tetragonal K3PdH5 [#127], V_Pd^{0}, 36-atom cell by DFT-HSE06 => maximum host-atom displacement 1.860 Å
Pb3SnSe4 [I4/mmm], (100) surface, 12.1 Å film by BEEF-vdW => calculated bandgap energy 0.92 eV
BaReF6 [R-3m], (11-20) surface, 7.5 Å film by r²SCAN+rVV10 => calculated bandgap energy 2.56 eV
anti-B-sesquioxide-type trimagnesium dinitride, (001)-oriented surface, 10.6 Å film by DFT-PBEsol => electron work function 3.57 eV
tetragonal FrLiZnPo2 [#119], (100)-oriented surface, 9.1 Å film by SG4 => CBM depth below vacuum 3.15 eV
SnGeS2Se2 [Cm], sheet, 4 layers by TM (remark: doubtful) => VBM depth below vacuum 5.32 eV
Cd2ZnSe3 [Imm2], (010) surface, 6.3 Å film by DFT (LDA) (remark: doubtful: it includes the strain energy of another functional's geometry) => surface energy σ 0.48 J m-2
orthorhombic Li2TlCl3 [#71], (010)-oriented surface, 12.8 Å film by PET-OMat-S (machine-learned potential) => surface energy σ 0.11 J m-2
orthorhombic ordered AgSn0.5Si0.5Te2 [#42], Ag_Sn^{0}, 32-atom cell, from the pure elements by DFT (LDA) (remark: doubtful: it includes the strain energy of another functional's geometry) => ΔEf 0.39 eV
MoMnGaC [P-3m1], (11-20) surface, 7.4 Å film by DFT-r2SCAN => electronic density of states near the Fermi level (within about 0.2 eV) 0.519 states/eV per atom, near-EF spin polarization -2.25 %, maximum site-projected spin moment 3.168 Bohr magnetons
orthorhombic In4GaScN6 [#25] by DFT-HSE06 => theoretical density 6.249 g cm⁻³, mean nearest-neighbor separation 2.069 Å, cell parameter a 3.453 Å, unit-cell parameter b 10.39 Å, unit-cell edge length c 4.875 Å, mean separation ⟨d⟩ between gallium and its 4 closest neighbors 1.990 Å
beta-CuCNS [#160], Re_Cu, 1 in 8 by TASK => calculated largest Eg near the Fermi energy 1.138 eV, calculated E_gap (HOMO-LUMO) 1.138 eV; vs measured: undoped CuCNS (beta, hexagonal (rhombohedral), R3m): band gap = 3.6 eV (powder, UV-visible absorption)
In2Te3 [C2/m], sheet, 2 layers by HSE06+D3 => calculated minimum direct band gap 1.493 eV; vs measured: bulk In2Te3 (F-43m): smallest direct gap = 1.14 eV (298 K)
tetragonal MoCuAl4 [#123], W_Mo, 1 in 4 by vdW-DF3-opt1 => electronic density of states near the Fermi level (within about 0.4 eV) 0.490 states/eV per atom
perovskite caesium calcium hydride [#221] by vdW-DF => average electron effective mass 0.49 m0
tetragonal ordered W0.625Mo0.375 [#123], (110)-oriented surface, 4.4 Å film by WC (remark: doubtful) => electronic density of states near the Fermi level (within about 0.2 eV) 0.788 states/eV per atom
orthorhombic CaYZn4 [#71] by PET-OMat-S (machine-learned potential) (remark: without LO-TO splitting) => ω_max(Γ) 201 1/cm
filled skutterudite BaFe4Sb12 by DFT-HSE06 => electronic density of states near the Fermi level (within about 0.4 eV) 0.310 states/eV per atom, near-EF spin polarization 26.19 %, maximum site-projected spin moment 1.946 Bohr magnetons
monoclinic Fe10Si [#12], (100)-oriented surface, 14.9 Å film by DFT-r2SCAN => mean nearest-neighbor separation 2.428 Å, film thickness t from the outermost nuclear positions 14.74 Å, shortest interatomic contact 2.350 Å
Cr3Si-type Mo3Pt, As_Pt, 25% As by DFT-PBEsol => electronic density of states near the Fermi level (within about 0.4 eV) 0.786 states/eV per atom
orthorhombic Ta5Cr [#65], V_Ta^{0} (site 3 of 3), 24-atom cell, Ta-rich by PET-MAD-S 1.6 (machine-learned potential) => ΔEf 2.66 eV
cubic ordered ScZr0.75Ti0.25Co2 [#221] by DFT-r2SCAN (remark: doubtful) => net spin moment 0.29 μ_B/atom
tetragonal RhCo2Ni [#99], (110)-oriented surface, 3.6 Å film by DFT-PBEsol => electron work function 4.89 eV
orthorhombic CuPbAsS3 [#31], V_As^{0} (site 2 of 2), 24-atom cell by DFT (LDA) (remark: doubtful) => total magnetization of the cell 0.386 Bohr magnetons, maximum site-projected spin moment 0.278 Bohr magnetons
hexagonal Zr2Co12P7 [#174], B_P (site 1 of 3), 1 in 14 by DFT-PBEsol => cell parameter a 8.745 Å, unit-cell edge length c 3.515 Å, mean distance between the dopant and its 3 nearest neighbours 2.008 Å, relative change in mean atomic volume -1.029 %
hexagonal Ti5Sn3 [#193], Hf_Ti (15-fold site), 1 in 20 by DFT-r2SCAN => electronic density of states near the Fermi level (within about 0.4 eV) 0.820 states/eV per atom
hexagonal Ba2SrAu6 [#191], (10-10)-oriented surface, 21.4 Å film by WC => electronic density of states near the Fermi level (within about 0.2 eV) 0.313 states/eV per atom
Ti2Ta2Nb2C3 [C2/m], (001) surface, 14.5 Å film by DFT-r2SCAN => electronic density of states near the Fermi level (within about 0.2 eV) 0.624 states/eV per atom
monoclinic Pb2RuBiO6 [#14], (001)-oriented surface, 8.3 Å film by DFT-r2SCAN (remark: not the ground state) => maximum site-projected spin moment 1.499 Bohr magnetons
monoclinic trilithium niobate [#13], Pb_Li (site 2 of 3), 1 in 12 by DFT-PBEsol => calculated E_gap (HOMO-LUMO) 0.321 eV
orthorhombic VRuPtNi [#47], Nb_V, 1 in 8 by DFT-PBEsol => substitution energy -0.32 eV
monoclinic SrAg2RhF8 [#10], V_Ag^{0}, 36-atom cell, from the pure elements by SevenNet-l3i5 (machine-learned potential) (remark: doubtful: it relaxed to a cell whose proportions differ from the given one's by over 8%) => ΔEf 1.26 eV